[rVV10] Pt4Se3S5 (P3m1): bulk modulus = 53 GPa
[LDA] CaF2-type NiSi2, +2.4% biaxial strain in the (111) plane: density of states within about 0.2 eV of the Fermi level = 0.312 states/eV per atom, mean Fermi velocity = 6.733 10⁵ m/s, Drude plasma energy (mean over directions) = 5.819 eV, Drude plasma energy (in the basal plane) = 5.960 eV, Drude plasma energy (along c) = 5.527 eV, resistivity times mean free path, ρλ (mean over directions) = 11.90 10⁻¹⁶ Ω m² [experiment: unstrained NiSi2 (Fm-3m): plasma energy 4.6 eV]
[r²SCAN] cubic AlNbO4 (No. 216): lowest optical phonon at the zone centre (negative if imaginary) = 42.76 cm⁻¹
[r²SCAN] TiGeO4 (I41/a): lowest optical phonon at the zone centre (negative if imaginary) = 137.8 cm⁻¹, mean lattice thermal conductivity at 300 K = 5.454 W/(m K), lattice thermal conductivity across the c axis at 300 K = 6.450 W/(m K), lattice thermal conductivity along the c axis at 300 K = 3.461 W/(m K), mean lattice thermal conductivity at 300 K with a single isotope of each element = 5.488 W/(m K)
[r2SCAN+D3(BJ)] monoclinic PdTeI2 (No. 11): mean distance from I to its 2 nearest neighbours = 2.978 Å
[r²SCAN] cubic Nb6ReAl (No. 200): density = 9.257 g/cm³, mean distance to the nearest neighbour = 2.617 Å, lattice constant a = 5.171 Å, mean distance from the Re site to its 12 nearest neighbours = 2.877 Å
[r²SCAN] tetragonal PdPt2Al3 (No. 123): volume = 14.3 Å³ per atom
[HSE06] rhombohedral Al5As4Sb (No. 160) (remark: doubtful: it includes the strain energy of another functional's geometry): formation energy = -0.54 eV per atom
[HSE12s] tetragonal ZrAuGe2 (No. 129), on the lattice of ZrCuGe2 (remark: without LO-TO splitting): highest zone-center phonon frequency = 262 cm⁻¹
[LDA] monoclinic InGa3P2Sb2 (No. 5): formation energy = -0.22 eV per atom
[rev-vdW-DF2] Hf2Sn2Se5S3 (Cm): formation energy = -0.95 eV per atom
[BEEF-vdW] trigonal K2GaO2F (No. 164): formation energy = -2.00 eV per atom
[SCAN] cubic Ni3PdIn4 (No. 229) (remark: doubtful: it includes the strain energy of another functional's geometry): energy of mixing from PdIn and NiIn in the Pm-3m structure = 26.86 meV/atom
[PBEsol] hexagonal Mg3Cu2Ag3 (No. 189): density of states within about 0.2 eV of the Fermi level = 0.324 states/eV per atom
[PBEsol] triclinic InFeF6 (No. 2) (remark: doubtful): mean electron effective mass = 6.74 electron masses
[MACE-MPA-0 (machine-learned potential)] rhombohedral Cd5Be3Se4Te4 (No. 160): elastic constant C44 = 11.70 GPa, Poisson's ratio (Hill average) = 0.360, longitudinal speed of sound in a polycrystal = 3.527 km/s, transverse speed of sound in a polycrystal = 1.650 km/s, elastic Debye temperature = 182.0 K
[PBEsol] RhCu2Zn3 (P4/mmm): calculated band gap = 0.00 eV
[SevenNet-0 (machine-learned potential)] orthorhombic RuPtO4 (No. 65): volume = 11.1 Å³ per atom
[MACE-MPA-0 (machine-learned potential)] trigonal EuLaPt2Zn2 (No. 164): shear modulus (Hill average) = 17.76 GPa, Young's modulus (Hill average) = 48.85 GPa, elastic constant C11 = 112.4 GPa, elastic constant C12 = 88.28 GPa, elastic constant C13 = 44.21 GPa, elastic constant C33 = 64.90 GPa
[PET-MAD-S 1.6 (machine-learned potential)] trigonal Li2SrCaAs2 (No. 164): formation energy = -1.22 eV per atom
[PET-OMAD-S (machine-learned potential)] tetragonal ZnIn2SnN4 (No. 82): bulk modulus = 136 GPa
[HSE06+D3] rhombohedral C2BiSbO6 (No. 160) (remark: doubtful: the cell and its end members may not have kept one structure): energy of mixing from CBiO3 and CSbO3 in the R-3m structure = 0.823 meV/atom
[PBEsol] tetragonal MgCdHg2Se4 (No. 121): volume = 28.1 Å³ per atom
[PBEsol] orthorhombic Ti3MoIr2 (No. 65), -1% biaxial strain in the (001) plane: lowest optical phonon at the zone centre (negative if imaginary) = 112.8 cm⁻¹
[HSE06+D3(BJ)] monoclinic LaLu2F3At6 (No. 8): lowest optical phonon at the zone centre (negative if imaginary) = 52.08 cm⁻¹
[BEEF-vdW] Cd3Zn2S4Se (R3m), -1.5% uniaxial strain along [11-20]: energy relative to the unstrained cell = 1.082 meV/atom, uniaxial stress, positive in tension = -0.812 GPa
[r²SCAN] MnP-type PtSi, -2% uniaxial strain along [001]: lattice constant a = 5.645 Å, lattice constant b = 3.646 Å, lattice constant c = 5.824 Å, density = 12.37 g/cm³, mean distance to the nearest neighbour = 2.413 Å, shortest distance from Si to its first shell of neighbours = 2.413 Å [experiment: PtSi (Pnma): a = 5.595, b = 3.603, c = 5.932 Å (diffraction, on the paper's own axes); unstrained PtSi (MnP type, Pnma): density 12.394 g/cm³ (X-ray density)]
[OFR2] scheelite-type HfSiO4, -2.4% biaxial strain in the (110) plane: volume = 9.3 Å³ per atom [experiment: unstrained HfSiO4 (I41/amd): volume 10.73 Å³/atom (diffraction)]
[CAM-B3LYP] rhombohedral SrIn2P2 (No. 166): calculated smallest direct gap = 3.116 eV
[PBEsol] rhombohedral BeCd2ZnS4 (No. 160) (remark: without LO-TO splitting): highest zone-center phonon frequency = 602 cm⁻¹
[PET-OMat-S (machine-learned potential)] rhombohedral Al5P3NSb (No. 160): bulk modulus = 76 GPa
[PET-OMat-S (machine-learned potential)] TaNbWMo (P4mm) (remark: without LO-TO splitting): highest zone-center phonon frequency = 248 cm⁻¹